[r2SCAN+rVV10] CsInSe2 in I4/mcm, no. 140: enthalpy of formation = -1.13 eV per atom
[DFT (r2SCAN)] BaNd2PtO5 in P4/mbm: enthalpy of formation = -2.87 eV per atom
[DFT (r2SCAN)] MgNi2Be4 in I4/mmm, no. 139: enthalpy of formation = -0.13 eV per atom
[DFT (r2SCAN)] Li3CoNi3Al7 in R3m, no. 160: enthalpy of formation = -0.47 eV per atom
[r2SCAN+rVV10] TlTaCl6 in P-1, no. 2: enthalpy of formation = -1.57 eV per atom
[r2SCAN+rVV10] CsI3O2 in R-3m, no. 166: enthalpy of formation = -0.65 eV per atom
[DFT (r2SCAN)] KAu2 in Fd-3m, no. 227: enthalpy of formation = -0.33 eV per atom
[DFT (r2SCAN)] NaNbO3 in P-1, no. 2: enthalpy of formation = -2.69 eV per atom [measured: NaNbO3 (orthorhombic perovskite, Pbcm): formation enthalpy = -1299 kJ/mol, or -2.692 eV/atom (powder, 298 K, oxide melt solution calorimetry with thermochemical cycle)]
[DFT (r2SCAN)] Cs2NaPO4 in P21/m, no. 11: enthalpy of formation = -2.38 eV per atom
[DFT (PBEsol)] LiV4N5 in C2/m: enthalpy of formation = -1.17 eV per atom
[DFT (r2SCAN)] CaIn2Pb2 in C2/m, no. 12: enthalpy of formation = -0.27 eV per atom
[DFT (PBEsol)] LiMgIn in I4mm, no. 107: enthalpy of formation = -0.21 eV per atom
[DFT (r2SCAN)] CsY3Zn4Te2 in R3m: enthalpy of formation = -0.90 eV per atom
[DFT (r2SCAN)] LaOs in P63/mmc, no. 194: enthalpy of formation = -0.17 eV per atom
[DFT (r2SCAN)] CaCuHg2In2 in Pmma, no. 51: enthalpy of formation = -0.23 eV per atom
[DFT (r2SCAN)] YTh2O in P-3m1: enthalpy of formation = -1.48 eV per atom